DFT results

Formula & Symmetry & Method & Atomic volume [A^3/atom] & experimental value \\
\hline
Cs3PdAu2Br9 & P-3m1 & r2SCAN+rVV10 & 30 & - \\
Pd12SiBi3 & #123 & r2SCAN meta-GGA & 17 & - \\
Co2RuGa4 & #139 & r2SCAN meta-GGA & 14 & - \\
Co2IrGa & F-43m & r2SCAN meta-GGA & 13 & - \\
Mg2TiPd9 & P4/mmm & r2SCAN meta-GGA & 15 & - \\
Sc2PdGe & #11 & r2SCAN meta-GGA & 19 & - \\
NiNpSn2O8 & Cmmm & r2SCAN+U & 12 & - \\
Sr2Pt4BiAs3 & #115 & r2SCAN meta-GGA & 21 & - \\
Pd4CuAg3 & #139 & r2SCAN meta-GGA & 15 & - \\
Lu3TlC & #221 & r2SCAN meta-GGA & 21 & - \\
Rb2TlNbS4 & #82 & r2SCAN+rVV10 & 33 & - \\
ordered Sc5Sb1.5As1.5 & #189 & r2SCAN meta-GGA & 21 & - \\
Ba2ZnGaN & #11 & r2SCAN+rVV10 & 27 & - \\
Ge11Si18P3 & #1 & r2SCAN meta-GGA & 21 & - \\
ZrVAl & #99 & r2SCAN meta-GGA & 17 & - \\
Zr3Zn & #223 & r2SCAN meta-GGA & 21 & - \\
Y2Mg3Pd4 & #164 & r2SCAN meta-GGA & 19 & - \\
ordered TiFe2Ga0.5Al0.5 & #123 & r2SCAN meta-GGA & 12 & - \\
Ag2Zn & I4/mmm & r2SCAN meta-GGA & 16 & - \\
Na2FeAlSi4O12 & #5 & r2SCAN+U & 10 & - \\
Hf2ZnIn & #123 & r2SCAN meta-GGA & 20 & - \\
K3CeP2S8 & #14 & r2SCAN+rVV10 & 26 & volume = 26.32 Å³/atom (diffraction) \\
C24H22Mn3N28 & C2 & r2SCAN+rVV10 & 11 & - \\
Ca2PdAu3Al4 & #115 & r2SCAN meta-GGA & 20 & - \\
Nb2MoAl & #123 & r2SCAN meta-GGA & 17 & - \\
NiIr2 & #63 & r2SCAN meta-GGA & 13 & - \\
Nb6MnRu & I4/mmm & r2SCAN meta-GGA & 17 & - \\
YNi4Sb2 & #136 & r2SCAN meta-GGA & 16 & - \\
Sc3Ni4Al2 & #12 & r2SCAN meta-GGA & 16 & - \\
FrClO4 & #137 & r2SCAN meta-GGA & 21 & - \\
BaCoIn3 & Pm-3m & r2SCAN meta-GGA & 26 & - \\
Li7P3S11 & #2 & r2SCAN meta-GGA & 20 & volume = 19.75 Å³/atom (diffraction) \\